Simulation summary

Formula  Symmetry  Case  Theory  Remark  Result  expt.
TiSi2  P21/m  -  HSE06  -  mean atomic volume 14.0 Å3/atom  TiSi2 (Fddd): volume 14.14 Å³/atom (diffraction)
Ta6VFe  I4/mmm  (100) surface, 4.5 Å film  r²SCAN  -  E_vac − EF 4.60 eV  -
PtNi2Cu3  P3m1  (11-20) surface, 3.9 Å film  HSE06  doubtful: it includes the strain energy of another functional's geometry  surface energy γ 1.60 J/m2  -
AgPd3Au2Sn8  Pm  -  PET-MAD-S 1.6 (machine-learned potential)  -  bulk modulus B0 75 GPa  -
KMnF4  P21/c  neutral O interstitial, 24-atom cell  r²SCAN  -  maximum host-atom displacement 1.232 Å  -
Au3In4Sb2  Immm  (010) surface, 4.7 Å film  r²SCAN  -  average nearest-neighbor distance ⟨dNN⟩ 2.788 Å; extent of the slab's atomic coordinates along the surface normal 4.369 Å; shortest nearest-neighbor distance 2.714 Å  -
orthorhombic yttrium nickelate  -  (001) surface, 7.7 Å film  GGA-PBEsol  -  maximum local spin moment 0.828 μB  -
Cu2InGaSe2Te2  C2  -  HSE06  -  calculated lowest direct band-gap energy E_dir 1.010 eV  -
lithium chloride (LiCl)  P4_2/mnm  (101) surface, 10.1 Å film  SCAN+rVV10  doubtful: it includes the strain energy of another functional's geometry  surface energy γ 0.32 J/m2  -
Hf14ReTe10  I4/m  -  r2SCAN+rVV10  -  unit cell dimension a 8.195 Å; lattice parameter c 18.15 Å  -
Hf2NbGe  P4/mmm  (110) surface, 4.9 Å film  vdW-DF3-opt2  -  E_vac − EF 4.59 eV  -
Y3ScAl2N6  C2/m  -  HSE06  -  mean atomic volume 12.2 Å3/atom  -
Y3Ru3Zn8  C2/m  neutral Y vacancy (12-fold site), 28-atom cell, from the pure elements  r²SCAN  -  formation energy 3.09 eV  -
CsAc2F7  Cmmm  (100) surface, 11.6 Å film  HISS+SOC  -  IP 9.31 eV  -
alpha-MoB2  P6/mmm  (11-20) surface, 4.5 Å film  GGA-PBEsol  -  density of states N(E) averaged over approximately EF ± 0.2 eV 0.584 states/eV per atom  -
NbCo2Ga  Fm-3m  (110) surface, 8.3 Å film  BLYP  -  E_vac − EF 3.77 eV  -
In4Ga4P7As  P1  -  HSE06  -  calculated largest spacing between adjacent energy levels near the Fermi level 1.488 eV; calculated energy separation between the highest filled and lowest empty states 1.488 eV  -
CsZnInP2  C2/m  (010) surface, 4.2 Å film  r²SCAN  -  electron affinity χ 2.34 eV  -
Zr6NO2  Pnnm  (001) surface, 14.6 Å film  r²SCAN  -  E_vac − EF 2.92 eV  -
Li2MgCoN2  R3m  -  GGA-PBEsol  not the ground state; doubtful: it relaxed to a cell whose proportions differ from the given one's by over 8%  bulk modulus B0 113 GPa  -
BaMnZnSe3  Cmcm  -  r²SCAN  -  total spin magnetic moment of the cell 30 μB; maximum local spin moment 4.601 μB  -
Nb4AlC2P  P-6m2  (11-20) surface, 4.8 Å film  BEEF-vdW  doubtful: it includes the strain energy of another functional's geometry  surface energy γ 2.49 J/m2  -
Rh5Pt4  I4/mmm  (001) surface, 7.7 Å film  HSE06  -  E_vac − EF 5.41 eV  -
Ca2MgPAs  Cmc2_1  -  HSE06  -  calculated lowest direct band-gap energy E_dir 2.230 eV  -